First-principles data

crystal; space group; theory; remark; result; expt.
cubic ordered Cd₀.₂₅Zn₀.₇₅O; P4̄3m; HSE06 hybrid DFT; -; theoretical band gap 1.90 eV; Cd0.25Zn0.75O (alloy, P63mc): band gap 2.46 eV (film, near-band-edge luminescence)
Pd7Se4; P-43m; HSE06 hybrid DFT; -; "max. atomic moment 0.18 μ_B; magnetisation μ0M 0.05 T"; -
Ba3SnSi2O8; P-3m1; r2SCAN meta-GGA; -; magnetic moment per atom 0.00 Bohr magnetons per atom; -
rhombohedral Nd₃Pt₂; R3̄; r2SCAN meta-GGA; 4f levels left out; theoretical band gap 0.00 eV; -
Ba6Mo5O20(AsO4); P-1; r2SCAN+U; -; "mass density 4.87 g/cm3; E_compound − E_competing phases 33 meV/atom"; -
cubic KBa₃Ir₂Ta₂O₁₂; Pn3̄m; DFT (PBEsol); -; V/N 12.8 Å³/atom; -
orthorhombic CdZrO₃ (cadmium zirconate); Pnma; r2SCAN meta-GGA; -; r2SCAN high-frequency relative permittivity 4.89; -
rhombohedral La₆NbO₁₂; R3̄; DFT (PBEsol); -; V/N 15.7 Å³/atom; -
Ra3Ge2Po6; R-3c; r2SCAN meta-GGA; -; E_f -0.95 eV/atom; -
rhombohedral Ir₂Mo₃O₁₂; R3̄c; r2SCAN meta-GGA; -; V/N 17.4 Å³/atom; -
zircon-type lutetium orthoarsenate; -; HSE06 hybrid DFT; -; E_f -2.46 eV/atom; -
Cs4PtSn9; P4/nmm; r2SCAN+rVV10; -; E_f -0.32 eV/atom; -